{"formula": "TaLuSe4", "sg": "No. 13", "case": "-2% uniaxial strain parallel to [010]", "xc": "DFT (PBEsol)", "lowest optical phonon at the zone centre (negative if imaginary) [cm⁻¹]": 40.46}
{"formula": "strontium thioaluminate", "sg": "No. 97", "case": "-0.8% biaxial strain parallel to (110)", "xc": "DFT (PBEsol)", "theoretical band gap [eV]": 3.74}
{"formula": "RhVNb2", "sg": "No. 123", "case": "+4.5% biaxial strain parallel to (001)", "xc": "SG4", "remark": "without LO-TO splitting", "top optical phonon [cm⁻¹]": 266}
{"formula": "Nb2InLuO8", "sg": "No. 8", "xc": "DFT (r2SCAN)", "lowest optical phonon at the zone centre (negative if imaginary) [cm⁻¹]": 62.34, "mean electronic relative permittivity": 4.124, "long-wavelength refractive index (mean over directions)": 2.031}
{"formula": "Au2Pt", "sg": "No. 164", "xc": "hybrid DFT (HSE06)", "volume [Å³ per atom]": 16.6}
{"formula": "SbInSe3", "sg": "No. 11", "xc": "DFT (PBEsol)", "bulk modulus [GPa]": 31}
{"formula": "Ta2Al", "sg": "P63/mmc", "xc": "PET-OMat-S (machine-learned potential)", "volume [Å³ per atom]": 17.3}
{"formula": "ordered In0.8Al0.2As", "sg": "No. 82", "xc": "AK13", "hole mass (harmonic mean over directions) [m_e]": 0.180}
{"formula": "Mg3Ti4Al", "sg": "P4/mmm", "xc": "PBEsol+SOC", "density of states within about 0.2 eV of the Fermi level [states/eV per atom]": 0.917}
{"formula": "Sn2GaCuBa", "sg": "No. 107", "xc": "WC", "volume [Å³ per atom]": 24.3}
{"formula": "NbTa2Hf3C6", "sg": "No. 164", "xc": "mBEEF", "remark": "doubtful: it includes the strain energy of another functional's geometry", "energy of formation [eV per atom]": -0.85}
{"formula": "InGaAl3Sb5", "sg": "Imm2", "xc": "DD-r²SCANH", "theoretical smallest direct gap [eV]": 1.339}
{"formula": "ordered Ga0.75Al0.25As0.25Sb0.5P0.25", "sg": "No. 6", "xc": "HISS+SOC", "volume [Å³ per atom]": 24.6}
{"formula": "Zn2Ba3Sb4", "sg": "No. 12", "xc": "AM05", "theoretical band gap [eV]": 0.00}
{"formula": "NbAlCa2O6", "sg": "No. 87", "xc": "DFT (PBEsol)", "remark": "doubtful", "mean electron mass [electron masses]": 1.38}
{"formula": "V3Zn6Al2Ga", "sg": "C2/m", "xc": "DFT (r2SCAN)", "shortest distance from Al to its first shell of neighbours [Å]": 2.660, "longest distance from Al to its first shell of neighbours [Å]": 2.704}
{"formula": "F", "sg": "Cmce", "case": "at 2 GPa", "xc": "HSE06+D3", "remark": "doubtful: two programs disagree under rVV10", "lattice constant b [Å]": 3.317, "change in volume [%]": -16.07}
{"formula": "tin diselenide", "sg": "No. 166", "xc": "HISS", "theoretical band gap [eV]": 1.16, "measured": "SnSe2 (phase not stated): band gap = 1.0 eV (single crystal, indirect)"}
{"formula": "ordered Hg0.8Mg0.2Se0.4Te0.6", "sg": "No. 44", "xc": "PET-OMat-S (machine-learned potential)", "energy of formation [eV per atom]": -0.34}
{"formula": "Pd3Cu3V2", "sg": "No. 21", "xc": "hybrid DFT (HSE06)", "remark": "not the ground state", "theoretical band gap [eV]": 0.00}
{"formula": "Ir3EuB2", "sg": "No. 191", "xc": "LDA (VWN)", "density of states within about 0.2 eV of the Fermi level [states/eV per atom]": 0.946, "spin polarisation near the Fermi level [%]": 76.53, "largest spin moment on one atom [μB]": 6.600}
{"formula": "In2Ag2MgLa", "sg": "No. 164", "xc": "r²SCAN+SOC", "volume [Å³ per atom]": 23.8}
{"formula": "VReS3Se", "sg": "P3m1", "xc": "HSE06+D3(BJ)", "shear modulus (Hill average) [GPa]": 58.72, "Young's modulus (Hill average) [GPa]": 138.7, "elastic constant C11 [GPa]": 198.0, "elastic constant C12 [GPa]": 24.01, "elastic constant C13 [GPa]": 26.06, "elastic constant C33 [GPa]": 120.4}
{"formula": "Ga2AlP2As", "sg": "I-4m2", "xc": "MN15-L", "mean electron mass [electron masses]": 0.34}
{"formula": "MnPt", "sg": "Pmma", "xc": "r²SCAN-L", "remark": "not the ground state", "volume [Å³ per atom]": 15.3, "measured": "MnPt (P4/mmm): volume = 14.66 Å³/atom (diffraction)"}
{"formula": "ordered Ga0.6Al0.4As0.6P0.4", "sg": "No. 8", "xc": "MACE-MPA-0 (machine-learned potential)", "remark": "without LO-TO splitting", "top optical phonon [cm⁻¹]": 410}
{"formula": "TiGeTe", "sg": "No. 129", "xc": "hybrid DFT (HSE06)", "shear modulus (Hill average) [GPa]": 73.53, "Young's modulus (Hill average) [GPa]": 177.7, "elastic constant C11 [GPa]": 191.1, "elastic constant C12 [GPa]": 72.80, "elastic constant C13 [GPa]": 51.21, "elastic constant C33 [GPa]": 183.6}
{"formula": "Sn8AuAg", "sg": "No. 21", "case": "+2% biaxial strain parallel to (100)", "xc": "vdW-DF-cx", "volume [Å³ per atom]": 26.3}
{"formula": "Cs3Au3P2", "sg": "R-3m", "xc": "DFT (PBEsol)", "remark": "without LO-TO splitting", "top optical phonon [cm⁻¹]": 320}
{"formula": "vacancy-ordered double perovskite rubidium hexachlorostannate", "sg": "No. 225", "case": "uniaxial [001] strain of +2%, laterally clamped", "xc": "DFT (PBEsol)", "theoretical smallest direct gap [eV]": 2.433, "measured": "unstrained Rb2SnCl6 (Fm-3m): optical gap = 4.42 eV (powder, diffuse reflectance)"}
{"formula": "lithium stannate", "sg": "No. 65", "xc": "DFT (r2SCAN)", "volume [Å³ per atom]": 10.3}
{"formula": "Ti2SiGeO8", "sg": "I-4m2", "xc": "DFT (PBEsol)", "elastic Debye temperature [K]": 694.8}